mBEEF run on Zn4Se5O3 (space group P-43m) (remark: doubtful: the cell and its end members may not have kept one structure) finished: alloy formation enthalpy from the Fm-3m parent compounds ZnO2 and ZnSe2 = 121.3 meV atom⁻¹
r2SCAN run on AgMn2Se4Sn (space group I-42m), V_Sn[0], simulation box of 32 atoms finished: density of states N(E) averaged over approximately E_F ± 0.4 eV = 0.061 states/eV per atom, total spin magnetic moment of the cell = 0.000 μB, largest on-site spin moment = 4.228 μB
HSE06 run on post-perovskite magnesium metagermanate, Fe_Ge, with 8.33% iron (remark: doubtful: the run may have ended in a false, metastable or unconverged electronic or spin state) finished: calculated widest band gap in the vicinity of the Fermi level = 3.578 eV, calculated ε(lowest unoccupied) − ε(highest occupied) = 3.578 eV, total spin magnetic moment of the cell = 2 μB, largest on-site spin moment = 1.883 μB [expt.: undoped MgGeO3 (Pbca): optical gap = 5.68 eV (polycrystal, 295 K, diffuse reflectance)]
r2SCAN run on C2CeCo(010) (space group Cc), 5.2 Å thick film finished: specific surface energy = 1.46 J/m2
r2SCAN run on Bi2O2Se3Sr2 (space group C2/m) finished: lattice parameter a = 13.56 Å, b-axis lattice constant = 4.100 Å, c-axis lattice parameter = 9.581 Å, D_calc = 6.420 g/cm³, mean nearest-neighbour (NN) spacing = 2.452 Å, conventional unit cell angle β = 123.2 deg
PBEsol run on PdZn5 (space group P-62m) finished: density of states N(E) averaged over approximately E_F ± 0.4 eV = 0.248 states/eV per atom
revTPSS run on AlCs2F6Na (space group Fm-3m), Na_Al[0], pure-element reservoirs, 40-atom supercell (remark: doubtful: it includes the strain energy of another functional's geometry) finished: formation energy = 10.88 eV
r2SCAN run on Ni2SbSn(100) (space group Pbcm), 7.9 Å thick film finished: density of states N(E) averaged over approximately E_F ± 0.2 eV = 0.654 states/eV per atom
PBEsol run on RuAl2 (space group Fddd), Ag substituting for Ru, 1 in 8 finished: calculated ε(lowest unoccupied) − ε(highest occupied) = 0.000 eV
PET-OMat-S (machine-learned potential) run on Ta5Tl3 (space group Cmmm) finished: Hill-averaged shear modulus G_H = 51.03 GPa, VRH Young's modulus = 137.2 GPa, highest Γ-point phonon frequency of the simulation cell = 163.6 cm^-1, Poisson's ratio (Hill) = 0.344, longitudinal wave velocity of the polycrystalline aggregate = 3.670 km/s, v_t (polycrystal) = 1.790 km/s
PBEsol run on delafossite copper scandium oxide (space group R-3m) finished: Hill-averaged shear modulus G_H = 47.19 GPa, VRH Young's modulus = 128.1 GPa, C11 = 218.4 GPa, C12 = 72.17 GPa, C13 = 109.0 GPa, C33 = 393.2 GPa
HSE06 run on NbPt2 (space group Immm), Au_Pt, site fraction 1/18 finished: density of states N(E) averaged over approximately E_F ± 0.4 eV = 0.434 states/eV per atom